DFT results

Ba$_{2}$InP$_{2}$ (Cmc2$_{1}$) by r2SCAN => atomic volume 32.4 A^3/atom
Fe$_{2}$Pd$_{3}$Pt$_{2}$Ni (Amm2) by EAM (force field) => atomic volume 13.5 A^3/atom
RaSrCaFeS$_{6}$ (F$\bar{4}$3m), magnetic ordering: ferromagnetic by PBEsol => atomic volume 22.7 A^3/atom
ordered Pt$_{2}$CuSe$_{1.5}$S$_{1.5}$ (P3m1) by HSE03 => atomic volume 18.5 A^3/atom
PdPtGe (P6$_{3}$mc), under biaxial strain of +1.2% in the (0001) plane by PBEsol => atomic volume 15.7 A^3/atom
SrIr$_{2}$B$_{2}$ (Fddd), under biaxial strain of +1.5% in the (001) plane by PET-OMAD-S (machine-learned potential) => atomic volume 15.2 A^3/atom [experiment: unstrained SrIr2B2 (Fddd): volume 15.19 Å³/atom (diffraction)]
Rb$_{3}$Cl$_{2}$Br (P$\bar{3}$m1) by PBEsol => atomic volume 36.6 A^3/atom
TaWIrNi5 (Amm2) by PBEsol => atomic volume 12.2 A^3/atom
AgRbLi2Te2 (P4mm) by ωB97X => atomic volume 30.0 A^3/atom
BaHgAsF (P4/nmm), under an applied pressure of 4.5 GPa by r2SCAN => atomic volume 21.7 A^3/atom
AuZnAs (P-43m) by PBEsol => atomic volume 19.0 A^3/atom
Au$_{3}$AgBi$_{2}$In$_{2}$ (Pmmm) by PET-MAD-S 1.6 (machine-learned potential) (remark: doubtful: it relaxed to a cell whose proportions differ from the given one's by over 8%) => atomic volume 22.6 A^3/atom
Sc$_{2}$NbVO$_{8}$ (Amm2) by PBEsol => atomic volume 13.4 A^3/atom
SiSn (P63mc) by GFN1-xTB (tight binding) => atomic volume 27.5 A^3/atom
Hf$_{6}$Co$_{4}$Cu$_{5}$Au (Amm2), under an applied pressure of 4 GPa by r2SCAN => atomic volume 15.1 A^3/atom
Na$_{4}$Ga$_{3}$Ge (Pmm2) by PBEsol => atomic volume 25.8 A^3/atom
BaF$_{2}$ (P4/nmm), under uniaxial strain of -0.5% in the [110] direction by HSE06 => atomic volume 18.4 A^3/atom [experiment: unstrained BaF2 (Fm-3m): volume 19.86 Å³/atom (diffraction)]
A15 Cr$_{3}$Ir, under biaxial strain of -1.5% in the (001) plane by r²SCAN+rVV10 => atomic volume 11.9 A^3/atom [experiment: unstrained Cr3Ir (Pm-3n): volume 12.71 Å³/atom (diffraction)]
Ge$_{2}$SnCl$_{7}$F (Cm) by rev-vdW-DF2 => atomic volume 25.6 A^3/atom
Ca$_{4}$Ni$_{4}$Ga (C2/m) by HSE06 => atomic volume 20.5 A^3/atom
TeSe$_{3}$O (P1), under biaxial strain of +3% in the (001) plane by PBEsol => atomic volume 25.0 A^3/atom
VSe (Cmcm) by r2SCAN => atomic volume 18.5 A^3/atom [experiment: VSe (P63/mmc): volume 16.59 Å³/atom (diffraction)]
Co3Pd4Ni (Pmm2), +0.5% uniaxial strain along [010] by EAM (force field) => atomic volume 13.2 A^3/atom
CoNi3Cu4 (Cmm2) by HSE06 (remark: doubtful: the cell isn't fully relaxed) => atomic volume 11.9 A^3/atom